First-principles data

r2SCAN gives orthorhombic NiCoTi$_{4}$ [Cmmm, orthorhombic] (remark: doubtful: a missing or small moment may come from starting with too little spin, or none) a crystal density of 6.002 g/cc, a mean nearest-neighbour distance of 2.587 Å, a mean bond length at the Co site for 8-fold coordination of 2.589 Å and a mean bond length at the Ni site for 8-fold coordination of 2.589 Å.

PBEsol gives As substituting for S (site 1 of 2) in BaCu2GeS4 [P3121] (1 in 36) a calculated largest energy gap near the Fermi level of 0.846 eV and a calculated highest occupied to lowest unoccupied eigenvalue gap of 0.000 eV. Experiment gives undoped BaCu2GeS4 (P3121) a band gap of 2.47 eV (powder).

HLE17 gives W substituting for Mo in Mo4GaS8 [F-43m] (6.25% W) an average DOS within approximately ±0.4 eV of the Fermi level of 0.435 states/eV per atom, a near-E$_{F}$ spin polarization of -31.49 % and a max. atomic spin moment m$_{s}$ of 0.330 μ_B.

LDA predicts that the (001) surface of Zr4CuSe4S4 [F-43m] (15.6 Å film) has an average DOS within approximately ±0.2 eV of the Fermi level of 0.255 states/eV per atom.

HSE03 gives a (110)-oriented tetragonal Sn$_{3}$InSe$_{4}$ surface [P4/mmm, tetragonal] (5.9 Å thin film) (remark: doubtful: it includes the strain energy of another functional's geometry) a specific surface energy of 0.1 J/m2.

PET-OMAD-S (machine-learned potential) predicts that the (100) surface of HfNb2Ga2 [P4/mbm] (17.5 Å film) has a specific surface energy of 2.4 J/m2.

HSEsol gives the (11-20) surface of Pd2AsTe [P-6m2] (9.9 Å film) an electron work function of 5.0 eV.

r2SCAN gives orthorhombic GaCo$_{2}$Y$_{2}$ [Cmmm, orthorhombic] (remark: doubtful) a polycrystalline shear modulus in the Voigt-Reuss-Hill approximation of 38.35 GPa, an aggregate Young's modulus Y (VRH) of 99.10 GPa, a Voigt-Reuss-Hill Poisson ratio ν$_{VRH}$ of 0.292, a longitudinal sound speed in the polycrystalline material of 4.574 km/s, a polycrystalline transverse sound velocity of 2.479 km/s and a Θ$_{D}$ (elastic) of 306.2 K.

PBEsol predicts that the neutral N interstitial (N$_{i}$) in rhombohedral ZrScP$_{2}$ [R$\bar{3}$m, rhombohedral] (52 atoms/cell) has an average DOS within approximately ±0.4 eV of the Fermi level of 0.325 states/eV per atom.

LDA gives a (10$\bar{1}$0)-oriented hexagonal Al$_{3}$NiTa$_{2}$ surface [P6$_{3}$/mmc, hexagonal] (8.8 Å thin film) an electron work function of 4.1 eV.

r2SCAN gives Cd replacing Ti (CdTi) in anti-rutile Ti$_{2}$N (1 out of 16) a substitution energy of 4.0 eV.

PBEsol gives S replacing Se (SSe) in tetragonal SnCdCuAgSe$_{4}$ [I$\bar{4}$, tetragonal] (1 out of 20) a calculated highest occupied to lowest unoccupied eigenvalue gap of 0.000 eV.

PBEsol predicts that a (001)-oriented orthorhombic ZnCaO$_{2}$ surface [Pnma, orthorhombic] (10.7 Å thin film) has an ionization potential (IP) of 6.0 eV.

PET-OMat-S (machine-learned potential) gives orthorhombic SnSi$_{3}$Ge$_{4}$C$_{8}$ [Fmm2, orthorhombic] an enthalpy of formation of 0.2 eV per atom.

HSE06 predicts that a neutral As-on-Sb antisite defect (AsSb) (site 3 of 4) in monoclinic Ga$_{4}$InAsSb$_{4}$ [Cm, monoclinic] (pure-element reservoirs, 30-atom supercell) (remark: doubtful: it includes the strain energy of another functional's geometry) has an energy of formation of -0.3 eV.

PBEsol predicts that hexagonal Zr$_{4}$SiC$_{2}$P [P$\bar{6}$m2, hexagonal] (remark: without LO-TO splitting) has an ω$_{max}$(Γ) of 536 cm⁻¹.

HSE06 gives a neutral Cl-site vacancy (VCl) in a sheet of HfAg$_{2}$Cl$_{6}$ (pure-element reservoirs, 36-atom supercell) (remark: doubtful: it includes the strain energy of another functional's geometry) an energy of formation of 3.5 eV.

TM predicts that a (11$\bar{2}$0)-oriented trigonal AlIrBaO$_{6}$ surface [P312, trigonal] (10.1 Å thin film) (remark: doubtful: it includes the strain energy of another functional's geometry) has a specific surface energy of 0.8 J/m2.

OFR2 predicts that tetragonal Cd$_{12}$Be$_{3}$As$_{2}$Se$_{13}$ [I$\bar{4}$, tetragonal] (far configuration) (remark: doubtful: it includes the strain energy of another functional's geometry) has a defect–defect interaction energy (negative if attractive) of -0.085 eV.

HSE06 gives monoclinic In$_{2}$Cs$_{2}$As$_{2}$O [C2/m, monoclinic] a minimum distance between any two atoms of 2.079 Å.

PBEsol gives tetragonal In$_{2}$AgAu$_{9}$ [P4/mmm, tetragonal] an average DOS within approximately ±0.4 eV of the Fermi level of 0.315 states/eV per atom.

PET-MAD-S 1.6 (machine-learned potential) gives a neutral C vacancy (next to 6 Ta) in Ta5W2VC8 [Cm] (48-atom cell, from the pure elements) an energy of formation of 0.7 eV.

HSE06 gives the (110) surface of Cs2Zn2STe2 [C2/m] (8.2 Å film) a specific surface energy of 0.2 J/m2.

HSE12 gives a (010)-oriented monoclinic Zn$_{2}$Hg$_{2}$STe$_{3}$ surface [Cm, monoclinic] (4.3 Å thin film) (remark: doubtful: it includes the strain energy of another functional's geometry) a specific surface energy of 0.1 J/m2.

r2SCAN+SOC predicts that monoclinic LaBa$_{3}$S$_{4}$ [P2/c, monoclinic] (remark: doubtful: it includes the strain energy of another functional's geometry) has an enthalpy of formation of -2.4 eV per atom.

r2SCAN predicts that a neutral Sn vacancy (next to 1 Au and 1 Sn) in Sr3AuSn3 [P-1] (28-atom cell) has a maximum atomic displacement in the host lattice of 0.208 Å.

HSE06 gives tetragonal AlB$_{2}$As$_{3}$ [I$\bar{4}$m2, tetragonal] a calculated band gap E$_{g}$ of 1.4 eV.

PBEsol predicts that Hf replacing Zr (HfZr) (site 2 of 2) in hexagonal AuZr$_{4}$C$_{2}$As [P$\bar{6}$m2, hexagonal] (1 out of 16) has a substitution energy of 0.0 eV.

PBEsol gives Sr replacing La (SrLa) in tetragonal SnIn$_{2}$La [P4/mmm, tetragonal] (1 out of 8) a substitution energy of 0.8 eV.

N12 predicts that Ga replacing Si (GaSi) in tetragonal Pd$_{2}$La$_{3}$Si$_{2}$N$_{3}$ [I4/mmm, tetragonal] (1 out of 10) (remark: doubtful: it includes the strain energy of another functional's geometry) has a substitution energy of 1.0 eV.

HSE06 predicts that a (100)-oriented tetragonal RhLaMgGe$_{2}$ surface [I$\bar{4}$m2, tetragonal] (8.3 Å thin film) has an electron work function of 3.3 eV.

HSE06 predicts that a (100)-oriented tetragonal FeCoScGe$_{2}$ surface [I$\bar{4}$m2, tetragonal] (3.9 Å thin film) has an average DOS within approximately ±0.2 eV of the Fermi level of 0.329 states/eV per atom, a near-E$_{F}$ spin polarization of 33.25 % and a max. atomic spin moment m$_{s}$ of 2.877 μ_B.